We ran vdW-DF3-opt2 on Tl2O [R-3m, no. 166] and found that its magnetic moment is 0.00 μB per atom.

When Mn2Ga3 [P4/m] is calculated with r²SCAN, the magnetic moment is 0.00 μB per atom.

When Sr2Nb2O7 [Cmc21] is calculated with r²SCAN, the magnetic moment is 0.00 μB per atom.

When zircon-type CeSiO4 is calculated with HSEsol, the magnetic moment is 0.00 μB per atom.

When Zn3Se2S [Cc] is calculated with r²SCAN, the magnetic moment is 0.00 μB per atom.

When MgTeO4 [P2/c, no. 13] is calculated with HSE06, the magnetic moment is 0.00 μB per atom.

We ran r2SCAN+rVV10 on Fe2Ni3 [I4/mmm, no. 139] and found that its magnetic moment is 1.55 μB per atom. In the lab, Fe0.4Ni0.6 (alloy, Fm-3m) shows a saturation moment per atom of 1.45 μB.

We ran r²SCAN on TaFePt6 [P4/mmm] and found that its magnetic moment is 0.52 μB per atom.

We ran r²SCAN on Ba2Mg16In [R3m, no. 160] and found that its magnetic moment is 0.00 μB per atom.

We ran r²SCAN on KLaSe2 [R-3m, no. 166] and found that its magnetic moment is 0.00 μB per atom.

We ran r2SCAN+rVV10 on Sr3Co2O6 [R-3c, no. 167] (remark: the magnetic order is undecided) and found that its magnetic moment is 0.00 μB per atom. When it is measured, the saturation moment per atom is 0.4091 μB (powder, in a saturating field, SQUID magnetometry).

We ran r2SCANh on Sr8Hf7VN16 [C2/m, no. 12] and found that its magnetic moment is 0.00 μB per atom.